Calculated properties

- tausonite (SrTiO$_3$), -0.8% uniaxial strain along [111]: rigid-ion Morse (force field) elastic strain energy 0.736 meV/atom, uniaxial tensile stress (negative in compression) -2.447 GPa
- ordered Hf$_{0.25}$Ti$_{0.75}$Si [Pmmm, orthorhombic], at 2.5 GPa: rVV10 density of states within about 0.2 eV of the Fermi energy 0.510 states/eV per atom
- In4Al2P3Sb3 [Cm], +1.2% uniaxial strain along [100]: DFT-PBE mean atomic volume 29.0 Å³ per atom
- ordered In$_{0.5}$Ga$_{0.5}$P$_{0.5}$As$_{0.5}$ [R3m, rhombohedral], +2% biaxial strain in the (0001) plane: HSE06@PBE (remark: doubtful: a single step from semilocal orbitals may not be sound here) calculated E$_{gap}$ 0.19 eV
- YNb intermetallic [Pm$\bar{3}$m, cubic]: PET-OMAD-S (machine-learned potential) mean atomic volume 22.4 Å³ per atom
- Nb$_2$WMo$_2$ intermetallic [R$\bar{3}$m, rhombohedral]: LAK density of states within about 0.2 eV of the Fermi energy 0.477 states/eV per atom
- Fe$_3$Co$_2$Ni$_7$ intermetallic [Amm2, orthorhombic], +2% uniaxial strain along [001]: DFT-PBEsol density of states within about 0.4 eV of the Fermi energy 0.831 states/eV per atom, spin polarization near E$_F$ -50.79 %, maximum atom-resolved spin moment 2.757 Bohr magnetons, elastic strain energy 3.383 meV/atom, uniaxial tensile stress (negative in compression) 5.192 GPa
- Na2BiSbO6 [R3], -0.5% biaxial strain in the (0001) plane: DFT (r2SCAN) calculated lowest direct bandgap 2.324 eV
- VMnB2 [Amm2]: DFT-PBEsol cell parameter a 2.922 Å, lattice parameter b 2.986 Å, unit cell dimension c 7.729 Å, density 6.279 g/cm3, mean NN distance 1.975 Å
- cobalt nickel silicide (CoNiSi$_2$) [Pmn2$_1$, orthorhombic]: revTPSS (remark: doubtful: it includes the strain energy of another functional's geometry) heat of formation -0.60 eV atom⁻¹
- 10H-ZnS, +3% biaxial strain in the (10-10) plane: SevenNet-0 (machine-learned potential) elastic strain energy 13.64 meV/atom, half-trace of the in-plane stress tensor (compression negative) 3.510 GPa
- BiSbSe$_3$, two-dimensional structure: PBE0@PBE (remark: doubtful) ionization potential (IP) 6.28 eV
- Cu3Au-type PtNi$_3$: DFT (LDA) mean atomic volume 11.3 Å³ per atom
- SiGeP$_2$O [P2$_1$, monoclinic]: DFT (r2SCAN) cell parameter a 5.971 Å, lattice parameter b 5.940 Å, unit cell dimension c 6.046 Å, density 3.096 g/cm3, mean NN distance 1.917 Å, conventional unit cell angle β 116.7 degrees
- lead titanium oxide (PbTiO$_4$) [Cmmm, orthorhombic]: DFT-PBE mean atomic volume 12.7 Å³ per atom
- vanadium niobium selenide (VNbSe$_4$) [Cmmm, orthorhombic], -1% biaxial strain in the (001) plane: DFT (LDA) density of states within about 0.2 eV of the Fermi energy 0.762 states/eV per atom, maximum atom-resolved spin moment 0.000 Bohr magnetons
- VPtSSe$_3$ [Pm, monoclinic]: PBE+D3(BJ) magnetization M 0.16 μB per atom
- hexagonal close-packed Al, +1.5% shear strain between [1-100] and [11-20]: DFT-PBE elastic strain energy 0.177 meV/atom, shear component of the stress tensor 0.250 GPa
- ZrNbCN [P3m1, trigonal]: DFT-PBE density 7.429 g/cm3, mean NN distance 2.249 Å, cell parameter a 3.149 Å, unit cell dimension c 5.469 Å, mean Zr-site bond distance (CN = 6) 2.309 Å
- LaRhSi3 [I4mm]: DFT-PBEsol density 6.149 g/cm3, mean NN distance 2.520 Å, cell parameter a 4.240 Å, unit cell dimension c 9.796 Å, Si-site bond distance averaged over the first neighbor shell 2.463 Å [experiment: a = 4.269, c = 9.836 Å (BaNiSn3-type tetragonal, 300 K, powder X-ray diffraction)]
- GeSi$_7$C$_7$Sn [P3m1, trigonal]: DFT-PBEsol mean atomic volume 11.9 Å³ per atom
- In$_2$GeSiO$_7$ [Cm, monoclinic], +1.5% uniaxial strain along [100], other dimensions held: DFT-PBEsol electron effective mass 0.29 m_e
- Ti$_4$Co$_5$Pt intermetallic [P4/mmm, tetragonal]: DFT-PBE mean atomic volume 13.1 Å³ per atom
- PbSi$_2$CGe$_2$ [Imm2, orthorhombic]: DFT-PBE mean atomic volume 22.1 Å³ per atom